Compound  Symmetry  Case  Method  Remark  Result  measured
sulfur diiodide (SI<sub>2</sub>)  P4<sub>2</sub>/mnm, No. 136  -  r2SCAN+D3(BJ)  doubtful  effective mass of electrons 0.44 m_e  -
In4Sb3P  P-43m  -  DFT-r2SCAN  without LO-TO splitting  highest phonon wavenumber at q = 0 (without LO–TO splitting) 274 cm⁻¹  -
ordered In<sub>0.5</sub>Ga<sub>0.25</sub>Al<sub>0.25</sub>Sb  R3m, No. 160  -  SevenNet-0+D3(BJ) (machine-learned potential)  -  ΔH<sub>f</sub> -0.05 eV per atom  -
dimagnesium silicate (Mg<sub>2</sub>SiO<sub>4</sub>)  I4/mmm, No. 139  external pressure of 10 GPa  DFT-PBE  -  relative volume variation -4.828 %  -
zinc silicon diarsenide (ZnSiAs<sub>2</sub>)  P4/mmm, No. 123  -  DFT-PBEsol  doubtful  ⟨v<sub>F</sub>⟩ 9.758 10⁵ m/s  -
Hf2Nb3  Fmmm  +1.5% biaxial strain in the (100) plane  PET-OMat-S (machine-learned potential)  -  cell volume per atom 19.9 Å³/atom  -
GeZrO4  Cmmm  -  DFT-r2SCAN  -  direction-averaged hole mass m<sub>h</sub> (harmonic mean) 1.704 m_e; isotropic shear modulus μ (Hill approximation) 113.0 GPa; E<sub>VRH</sub> 291.0 GPa; ν<sub>H</sub> 0.287; longitudinal wave velocity of the polycrystalline aggregate 8.180 km s⁻¹  -
HfZrSe4  I-4m2  -  DFT-HSE06  doubtful: the step to a band edge, which was taken from another method's bands, may not hold here  theoretical E<sub>g</sub> (direct) 0.649 eV  -
FeNi  C2/m, No. 12  +3% uniaxial strain parallel to [010]  DFT-PBE  -  cell volume per atom 11.5 Å³/atom  unstrained FeNi (P4/mmm): volume = 11.49 Å³/atom (diffraction)
Mn<sub>2</sub>OSe  P-4m2, No. 115  ε<sub>biax</sub> = -2% in the (001) plane  DFT-PBEsol  -  ε<sub>zz</sub> (z normal to the (001) plane) 2.923 %  -
Ba<sub>5</sub>In<sub>4</sub>S<sub>7</sub>Te<sub>4</sub>  Imm2, No. 44  ε<sub>biax</sub> = +2% in the (001) plane  MACE-MPA-0+D3(BJ) (machine-learned potential)  -  strain-induced change in total energy 4.931 meV per atom; direction-averaged in-plane stress σ<sub>ip</sub> (positive for tension) 1.208 GPa  -
Bi<sub>2</sub>PbSi  R3m, No. 160  -  revTPSS  doubtful: it includes the strain energy of another functional's geometry  ΔH<sub>f</sub> 0.41 eV per atom  -
ordered Cd<sub>0.4</sub>Zn<sub>0.6</sub>S<sub>0.8</sub>Se<sub>0.2</sub>  R3m, No. 160  -  PET-OMat-S (machine-learned potential)  without LO-TO splitting  highest phonon wavenumber at q = 0 (without LO–TO splitting) 321 cm⁻¹  -
Co<sub>2</sub>NiPt  I4/mmm, No. 139  -  DFT-PBE  doubtful: it includes the strain energy of another functional's geometry  ΔH<sub>f</sub> -0.04 eV per atom  -
ordered Zn<sub>0.5</sub>Cd<sub>0.5</sub>Te  P-4m2, No. 115  -  MACE-MPA-0+D3(BJ) (machine-learned potential)  -  cell volume per atom 31.7 Å³/atom  -
Na4TiP2O9  Cmme  -1% uniaxial strain along [001]  DFT-r2SCAN  -  cell volume per atom 12.8 Å³/atom  -
TbH2  Fm-3m  -2.25% biaxial strain in the (111) plane, other dimensions held  LDA (VWN)  not the ground state  ⟨v<sub>F</sub>⟩ 0.487 10⁵ m/s; spin polarization P close to the Fermi level -93.80 %; maximum atom-resolved spin moment 5.892 Bohr magnetons  unstrained TbH2 (Fm-3m): ordered moment = 7.9 μB (for Tb, 4 K, powder neutron diffraction)
Ge<sub>2</sub>SbScTe<sub>5</sub>  P3m1, No. 156  -  r2SCAN+rVV10  doubtful: it includes the strain energy of another functional's geometry  ΔH<sub>f</sub> -0.44 eV per atom  -
lutetium orthotantalate (LuTaO<sub>4</sub>)  P2/c, No. 13  -  HSE06@PBE  -  theoretical energy band gap 6.29 eV  -
GeSi2N4  Pm  +3% biaxial strain in the (001) plane  DFT-PBE  -  maximum first-shell bond length around silicon 1.813 angstrom; ε<sub>zz</sub> (z normal to the (001) plane) -2.142 %  -
MoPI  P-6m2  -  SCAN  -  N(E) within ~0.2 eV of E<sub>F</sub> 0.687 states/eV per atom  -
α-trisilicon tetranitride  -  ε<sub>biax</sub> = +0.5% in the (11-20) plane  GFN1-xTB (tight binding)  -  cell volume per atom 11.5 Å³/atom  unstrained Si3N4 (P31c): volume = 10.49 Å³/atom (diffraction)
C<sub>3</sub>Si<sub>3</sub>Sn<sub>2</sub>Zr<sub>2</sub>  R3m, No. 160  -  r2SCAN+rVV10  -  theoretical energy band gap 0.00 eV  -
HfMoN<sub>2</sub>  P-3m1, No. 164  -  PET-OMat-S (machine-learned potential)  without LO-TO splitting  highest phonon wavenumber at q = 0 (without LO–TO splitting) 505 cm⁻¹  -